{"compound": "Mg1 O5 Zn4", "space_group": "Cm", "system": "+1% isotropic strain within the (100) plane", "method": "DFT-r2SCAN", "longest distance from Mg to its first shell of neighbours [Å]": 1.973, "strain normal to the (100) plane [%]": -1.110}
{"compound": "ZnSnO3", "space_group": "R3c", "method": "DFT (LDA)", "mean electron effective mass [electron masses]": 0.17}
{"compound": "δ-AuSn", "system": "uniaxial strain ∥ [11-20]: +2%, transverse dimensions constant", "method": "DFT-r2SCAN", "lowest optical phonon at the zone centre (negative if imaginary) [cm⁻¹]": 44.58}
{"compound": "InAlP2", "space_group": "P-4m2", "system": "on the lattice of GaAlP2", "method": "rVV10", "bulk modulus [GPa]": 113}
{"compound": "Cu4 O8 Sb1 V3", "space_group": "C2/m", "method": "PBE+U", "largest spin moment on one atom [μB]": 1.940}
{"compound": "Mn3 Na2 O8 V1", "space_group": "R-3m", "system": "P = 4 GPa", "method": "DFT-PBEsol", "net magnetic moment [μB per atom]": 0.68}
{"compound": "O2 Sn1", "space_group": "P4_2/nmc", "method": "LAK", "remark": "without LO-TO splitting", "highest zone-center phonon frequency [cm⁻¹]": 741, "experiment": "O2 Sn1 (P42/mnm): highest zone-centre phonon 781 cm⁻¹ (Raman)"}
{"compound": "Au7 Fe1", "space_group": "I4/mmm", "method": "EAM (force field)", "shear modulus (Hill average) [GPa]": 38.86, "Young's modulus (Hill average) [GPa]": 108.7, "Poisson's ratio (Hill average)": 0.398, "longitudinal speed of sound in a polycrystal [km/s]": 3.535, "transverse speed of sound in a polycrystal [km/s]": 1.454, "elastic Debye temperature [K]": 193.6}
{"compound": "Eu3 Ga1 O1", "space_group": "Pm-3m", "system": "uniaxial [111] strain of +3%", "method": "DFT-PBE", "largest spin moment on one atom [μB]": 6.596, "energy relative to the unstrained cell [meV/atom]": 4.547, "uniaxial stress, positive in tension [GPa]": 2.098}
{"compound": "Rb2AgMnF6", "space_group": "Fm-3m", "system": "-1.6% uniaxial strain along [111]", "method": "vdW-DF-cx", "net magnetic moment [μB per atom]": 0.40}
{"compound": "S8 Se2 Sn4 Zr1", "space_group": "P3m1", "system": "+1.5% isotropic strain within the (0001) plane", "method": "PBE+D3(BJ)", "energy relative to the unstrained cell [meV/atom]": 4.380, "mean in-plane stress, positive in tension [GPa]": 2.033}
{"compound": "TiNbCo6", "space_group": "P4/mmm", "method": "MACE-MPA-0 (machine-learned potential)", "bulk modulus [GPa]": 206}
{"compound": "SnPbS2", "space_group": "Imma", "method": "HSEsol", "remark": "doubtful: it includes the strain energy of another functional's geometry", "energy relative to the P4/mmm order [meV/atom]": 3.290}
{"compound": "Co3 Fe1", "space_group": "Pm-3m", "method": "DFT-PBE", "elastic constant C44 [GPa]": 130.8, "largest spin moment on one atom [μB]": 2.606, "Poisson's ratio (Hill average)": 0.313, "longitudinal speed of sound in a polycrystal [km/s]": 6.052, "transverse speed of sound in a polycrystal [km/s]": 3.157, "elastic Debye temperature [K]": 471.2}
{"compound": "Mo4S5Se3", "space_group": "P3m1", "system": "-1% biaxial strain in the (0001) plane", "method": "r²SCAN+D3(BJ)", "energy relative to the unstrained cell [meV/atom]": 3.179, "mean in-plane stress, positive in tension [GPa]": -2.752}
{"compound": "Ni", "space_group": "Fm-3m", "system": "spins alternating (111) planes", "method": "optB88-vdW", "largest spin moment on one atom [μB]": 0.012, "experiment": "Ni (Fm-3m): ordered moment 0.62 μB (for Ni, neutron scattering)"}